(010)-oriented ZrLu<sub>2</sub>O<sub>5</sub> surface (No. 63), 10.9 Å film / hybrid DFT (HSE06) / E<sub>vac</sub> − E<sub>CBM</sub>: 2.98 eV
(100)-oriented NiNbSi surface (No. 129), 8.8 Å film / DFT (r2SCAN) / surface energy: 2.87 J m⁻²
IrSb2 (P21/c) / N12-SX / calculated bandgap energy: 0.80 eV [measured: band gap 0.98 eV (polycrystal, from high-temperature transport measurements)]
CdHgZn2S3Se (Cm) / WC (remark: doubtful: it includes the strain energy of another functional's geometry) / formation energy: -0.58 eV per atom
Zn<sub>2</sub>Ir<sub>4</sub>TiHf (No. 119) / DFT (r2SCAN) / formation energy: -0.73 eV per atom
NiPdHf<sub>2</sub>Si<sub>4</sub> (No. 6), antimony replacing silicon (SbSi) (site 4 of 4), 1 in 16 / DFT (PBEsol) / substitution energy E<sub>sub</sub>: 0.61 eV
LaBaF<sub>5</sub> (No. 15), neutral lanthanum-on-barium antisite (LaBa), 28-atom cell, from the pure elements / hybrid DFT (HSE06) / formation enthalpy: 1.84 eV
(110)-oriented CsCl-type YAl surface, 10.1 Å film / DFT (PBEsol) / mean distance to the closest neighbouring atom: 3.065 Å / slab thickness d between the centres of the outermost atoms: 7.960 Å / smallest interatomic separation: 3.047 Å
In4TeSe2S, sheet / GAM (remark: doubtful: it includes the strain energy of another functional's geometry) / alloy formation energy referenced to the corresponding In<sub>4</sub>Se<sub>3</sub>S and In<sub>4</sub>Te<sub>3</sub>S sheets: 0.176 meV/atom
LaB<sub>2</sub>C (No. 166), neutral lanthanum monovacancy (VLa) (3-fold site), 48-atom cell / hybrid DFT (HSE06) / average DOS within approximately ±0.4 eV of the Fermi level: 0.238 states/eV per atom
In2Ge2O7 (Fd-3m), Ni substituting for In, 1 in 8 / PBEsol+DMFT / largest paramagnetic-state d-shell local moment at long times: 2.835 μ_B / highest instantaneous on-site magnetic moment of the d electrons: 2.862 μ_B
Pt3ZnSb2 (Cmcm) / hybrid DFT (HSE06) / formation energy: -0.58 eV per atom
(100)-oriented AlGaAu<sub>2</sub>Ba surface (No. 119), 8.9 Å film / DFT (r2SCAN) / work function φ: 3.42 eV
V<sub>2</sub>MgCl<sub>6</sub> (No. 12), atomically thin sheet, 1 layer / r2SCAN+D3(BJ) (remark: not the ground state; doubtful) / hole effective mass (harmonic mean over directions): 4.196 mₑ
(100)-oriented Mo<sub>9</sub>W<sub>2</sub> surface (No. 12), 9.6 Å film / DFT (LDA) (remark: doubtful: it includes the strain energy of another functional's geometry) / surface energy: 3.69 J m⁻²
Ca<sub>2</sub>NI (No. 194), neutral calcium monovacancy (VCa), 32-atom cell, from the pure elements / r2SCAN+D3(BJ) / formation enthalpy: 5.33 eV
GaIn<sub>7</sub>Se<sub>8</sub>, neutral indium monovacancy (VIn) (site 3 of 3) in a sheet, 32-atom cell / DFT (PBEsol) (remark: doubtful) / M<sub>tot</sub> per cell: 0.333 μ_B / largest atomic spin magnetic moment: 0.043 μ_B
U2Ni2In (P4/mbm), (100) surface, 7.4 Å film / DFT (PBEsol) / average DOS within approximately ±0.2 eV of the Fermi level: 2.280 states/eV per atom / electron spin polarization in an energy window around E<sub>F</sub>: 44.30 %
CdClI, bromine replacing chlorine (BrCl) in a sheet, 1 in 12 / HISS / E<sub>vac</sub> − E<sub>CBM</sub>: 3.06 eV
Cs2MgFeH6 (P-3m1) / PET-OMat-S (machine-learned potential) / second-order elastic constant C<sub>44</sub>: 1.05 GPa / highest Γ-point phonon frequency of the simulation cell: 1562 1/cm / Poisson's ratio (Voigt–Reuss–Hill average): 0.314 / aggregate compressional wave velocity V<sub>P</sub>: 2.938 km/s / transverse sound velocity v<sub>t</sub> of the polycrystalline aggregate: 1.531 km/s / Debye temperature from elastic constants: 198.2 K
BaRuIrAs2 (I-4m2), (100) surface, 4.1 Å film / r2SCAN+SOC / work function φ: 4.27 eV
paramontroseite VO2 (Pnma), Rh substituting for V, 1 in 8 / SOGGA / average DOS within approximately ±0.4 eV of the Fermi level: 0.484 states/eV per atom / electron spin polarization in an energy window around E<sub>F</sub>: 69.76 % / M<sub>tot</sub> per cell: 5.949 μ_B / largest atomic spin magnetic moment: 1.117 μ_B
SnHgCu<sub>2</sub>S<sub>4</sub> (No. 121), titanium replacing tin (TiSn), 1 in 4 / hybrid DFT (HSE06) / substitution energy E<sub>sub</sub>: -2.45 eV
MoN (No. 159), magnesium replacing molybdenum (MgMo) (site 1 of 2), 1 in 24 / DFT (r2SCAN) / lattice parameter along the a axis: 5.743 Å / lattice constant c: 5.620 Å / relative variation of the volume per atom: -0.093 %